Simulation summary

Within r2SCAN+U, KSrMnO4 (space group P212121) is found to have a magnetic moment of 0.29 μB/atom.
Ba2CaCdCu2O6 (space group P4/mmm) was studied in r²SCAN, where its magnetic moment equals 0.00 μB/atom.
Within r²SCAN, Ba3InSr4 (space group P4/mmm) is found to have a magnetic moment of 0.00 μB/atom.
Within r²SCAN, Sc2CoPd (space group Fm-3m) is found to have a magnetic moment of 0.00 μB/atom.
Fe2InSc (space group Pmma) was studied in r²SCAN, where its magnetic moment equals 0.00 μB/atom.
CoMnO4 (space group C2/c) was studied in r2SCAN+U, where its magnetic moment equals 0.00 μB/atom.
BiTi3 (space group Cmcm) was studied in r²SCAN, where its magnetic moment equals 0.00 μB/atom.
Co3GeTa2 (space group P63/mmc) was studied in r²SCAN, where its magnetic moment equals 0.00 μB/atom.
Ba2LuO6U (space group Fm-3m) was studied in r2SCAN+U, where its magnetic moment equals 0.00 μB/atom.
KSrIrO3 (space group C2/m) was studied in r²SCAN, where its magnetic moment equals 0.00 μB/atom.
CrFeSb (space group F-43m) was studied in r²SCAN, where its magnetic moment equals 0.36 μB/atom.
Within r2SCAN+rVV10, K3Sn2Te6U (space group C2/m) is found to have a magnetic moment of 0.00 μB/atom.
Hg2Se6Tl3U (space group C2/m) was studied in r2SCAN+rVV10, where its magnetic moment equals 0.00 μB/atom.
Co13La6Sb (space group I4/mcm) was studied in r²SCAN, where its magnetic moment equals 1.02 μB/atom.
Sc2CrHfS6 (space group R3) was studied in r²SCAN, where its magnetic moment equals 0.00 μB/atom.
CaMgYZn (space group P4mm) was studied in r²SCAN, where its magnetic moment equals 0.10 μB/atom.
CrCuS4V (space group Imma) was studied in r²SCAN, where its magnetic moment equals 0.58 μB/atom.
Within r2SCAN+U, CuFeO8P2 (space group P21/m) is found to have a magnetic moment of 0.00 μB/atom.
IrPd4Sc5 (space group P4/mmm) was studied in r²SCAN, where its magnetic moment equals 0.00 μB/atom.
Co2IrO6 (space group P42/mnm) was studied in r2SCAN+U, where its magnetic moment equals 0.00 μB/atom.
BiCaIrO6 (space group P-31c) was studied in r²SCAN, where its magnetic moment equals 0.00 μB/atom.
CeO6RbSi2 (space group C2/c) was studied in r2SCAN+U, where its magnetic moment equals 0.10 μB/atom.
Within r²SCAN, Li2PuSe3 (space group C2/m) is found to have a magnetic moment of 0.00 μB/atom.
MgO8V4 (space group Pm) was studied in r2SCAN+U, where its magnetic moment equals 0.46 μB/atom.
Within r²SCAN, Hf5MnSn2 (space group I4/mcm) is found to have a magnetic moment of 0.07 μB/atom.
Within r²SCAN, Ba2CdPuO6 (space group P21/c) is found to have a magnetic moment of 0.00 μB/atom.
Within r²SCAN, CuIrO6Sr3 (space group C2/c) is found to have a magnetic moment of 0.00 μB/atom. Measurements on CuIrO6Sr3 (C2/c) find a saturation moment per atom of 0.05455 μB (chain structure of alternating CuO4 plaquettes and IrO6 octahedra, magnetization).
Fe4Ge6Sr (space group I-42m) was studied in r²SCAN, where its magnetic moment equals 0.00 μB/atom.
Within r2SCAN+rVV10, Ag3ThBr8 (space group R-3m) is found to have a magnetic moment of 0.08 μB/atom.
Within r²SCAN, N3Sr2U (space group Fddd) is found to have a magnetic moment of 0.00 μB/atom.
Within r²SCAN, CeGa2Zn2 (space group I4/mmm) is found to have a magnetic moment of 0.00 μB/atom.
hollandite Cr4O8Rb was studied in r2SCAN+U, where its magnetic moment equals 0.69 μB/atom.